DFT results

orthorhombic Ca4Ag3AuP4 (Imm2) by DFT-LDA -> V/N 19 Å3/atom
tetragonal Ba2Pb2SbSe2Br (I4/mmm) by r²SCAN -> V/N 36 Å3/atom
BaHfAs2O8 (C2/m), at 4 GPa by GGA-PBEsol -> V/N 14 Å3/atom
tetragonal ZrVSb (I4/mmm) by r²SCAN -> V/N 20 Å3/atom
CuBi2CrO6 (C2/m) by GGA-PBEsol (remark: doubtful) -> V/N 12 Å3/atom
trigonal Al5InAs6 (P-31m), -3% uniaxial strain along [1-100] by HSE03 -> V/N 19 Å3/atom
MgO (P3m1) by PET-MAD-S 1.6 (machine-learned potential) -> V/N 12 Å3/atom; vs measured: MgO (Fm-3m): volume 9.35 Å³/atom (300 K, diffraction)
rhombohedral Ga3Al2As4Sb (R3m) by GFN1-xTB (tight binding) -> V/N 24 Å3/atom
monoclinic Cu2Al2SeS3 (C2), +2% uniaxial strain along [010] by PET-OMAD-S (machine-learned potential) -> V/N 19 Å3/atom
tetragonal InAlSb2 (P-4m2), -0.8% biaxial strain in the (001) plane by GGA-PBEsol -> V/N 32 Å3/atom
trigonal Pt2Cd (P-3m1) by MS0 -> V/N 16 Å3/atom
AsP (P-3m1) by optB88-vdW -> V/N 24 Å3/atom
SrMoIr (P4/nmm) by DFT-LDA -> V/N 23 Å3/atom
rhombohedral Ca2PdSe (R-3m) by MACE-MPA-0 (machine-learned potential) -> V/N 26 Å3/atom
AgZnGe (F-43m) by r²SCAN -> V/N 19 Å3/atom
trigonal LaYCu2O4 (P-3m1) by SevenNet-0 (machine-learned potential) -> V/N 17 Å3/atom
orthorhombic Ir6Zn3ZrAl2 (Immm) by BLYP -> V/N 15 Å3/atom
Mg2RuGa3 (R-3m), -1% biaxial strain in the (0001) plane by MS-PBEl -> V/N 16 Å3/atom
monoclinic Sc2AlGaN4 (C2/m), +1.2% biaxial strain in the (001) plane by PET-OMAD-S (machine-learned potential) -> V/N 10 Å3/atom
cubic ZrRuIrAl (F-43m) by r²SCAN -> V/N 15 Å3/atom
monoclinic Rb2LaBiSe4 (P2/m) by WC -> V/N 33 Å3/atom
rhombohedral Pb5Se4Te (R-3m), -1% biaxial strain in the (0001) plane by GGA-PBEsol -> V/N 29 Å3/atom
tetragonal Hg4CdS5 (I-4m2) by r²SCAN -> V/N 26 Å3/atom
tetragonal Al3PAs2 (I-4m2), at 2 GPa by GFN1-xTB (tight binding) -> V/N 21 Å3/atom